Relaxed structures from a DFT study of HfS2 (P-3m1) with Nb on 4.17% of the Hf sites (6.2×10²⁰ cm⁻³); bulk layered crystal, periodic array of neutral dopants, at the undoped r2SCAN+rVV10 lattice

They can include metastable forms, forms that only their symmetry keeps from distorting, and reference structures, such as a clean host or a free molecule. Many lattices were held, and may come from another functional.

A doped cell (23 Hf, 1 Nb and 48 S atoms, net moment 1 μB), relaxed in r2SCAN+rVV10 on the undoped crystal's lattice:
72
Lattice="0 0 11.7602 0 12.5762 0 -10.8913 -6.2881 0" pbc="T T T"
Hf -5.445 -3.143 0
Hf -7.236 0.002 0
Hf -3.568 0.002 0.001
Hf -9.072 3.148 0.025
Hf -5.446 3.145 0
Hf -7.324 6.29 0.001
Hf -3.655 6.29 0
Hf 0 6.291 0
Hf -1.819 9.436 0.025
S -7.278 -4.188 1.427
S -9.077 -1.062 1.421
S -5.438 -1.045 1.425
S 0 2.04 1.408
S -7.258 2.099 1.442
S -3.614 2.1 1.427
S -9.102 5.245 1.449
S -5.453 5.243 1.425
S -1.814 5.226 1.421
S -3.634 8.387 1.442
S 0 8.384 1.444
S -1.789 11.533 1.449
S -7.259 -2.096 4.445
S -9.076 1.048 4.448
S -5.445 1.047 4.447
S -1.815 1.044 4.445
S -7.263 4.19 4.449
S -3.633 4.192 4.445
S 0 4.192 4.443
S -9.076 7.332 4.445
S -5.446 7.335 4.447
S -1.815 7.336 4.448
S -3.628 10.478 4.449
S 0 10.476 4.452
Hf -9.075 -3.145 5.876
Hf -7.261 -0.001 5.88
Hf -3.632 -0.002 5.88
Hf -9.076 3.142 5.884
Hf -5.446 3.143 5.88
Hf -1.816 3.143 5.876
Hf -7.26 6.286 5.88
Hf -3.631 6.287 5.88
Hf 0 6.287 5.88
Hf -5.445 9.431 5.88
Hf -1.815 9.43 5.884
Hf 0 12.574 5.88
S -7.263 -4.193 7.311
S -9.076 -1.05 7.311
S -5.446 -1.05 7.313
S -1.815 -1.048 7.315
S -7.259 2.094 7.315
S -3.629 2.095 7.311
S 0 2.097 7.307
S -9.076 5.24 7.315
S -5.446 5.238 7.313
S -1.815 5.238 7.311
S -3.632 8.382 7.315
S 0 8.382 7.318
S -9.102 -5.241 10.31
S -7.256 -2.096 10.318
S -5.438 1.048 10.335
S -1.79 1.048 10.31
S -9.077 1.065 10.34
S -7.277 4.192 10.333
S -3.635 4.192 10.318
S 0 4.197 10.316
S -5.453 7.336 10.335
S -1.815 7.353 10.34
S -3.614 10.48 10.333
S 0 10.539 10.351
Hf -9.071 -3.142 11.734
Hf -1.82 3.146 11.734
Nb 0 0.003 11.758
